Computed values

When TiMnTe4 (space group No. 164) (at 2 GPa) is calculated with r²SCAN+rVV10, the cell volume per atom is 26 Å³ per atom.

We ran DFT (PBEsol) on Cu2ZnIn2Se5 (space group No. 8) and found that its cell volume per atom is 24 Å³ per atom.

When V2Zn5In (space group No. 21) is calculated with DFT (PBEsol), the cell volume per atom is 15 Å³ per atom.

When AgAl4 (space group R-3m) is calculated with optPBE-vdW, the cell volume per atom is 17 Å³ per atom.

Measurements on PbCl2 (Pnma) at ambient pressure find a volume of 25.91 Å³/atom (diffraction). When cotunnite (PbCl2) (at 2 GPa) is calculated with PET-OMAD-S (machine-learned potential), the cell volume per atom is 24 Å³ per atom.

When Cu2HgSnSe3Te (space group Cm) (-1.5% biaxial strain in the (010) plane) is calculated with r²SCAN+D3(BJ)-ATM, the cell volume per atom is 25 Å³ per atom.

When V10InGa (space group No. 12) (-2% biaxial strain in the (100) plane) is calculated with PET-OMAD-S (machine-learned potential), the cell volume per atom is 13 Å³ per atom.

When Pb7S2Se2Te3 (space group C2/m) is calculated with DFT (r2SCAN), the cell volume per atom is 31 Å³ per atom.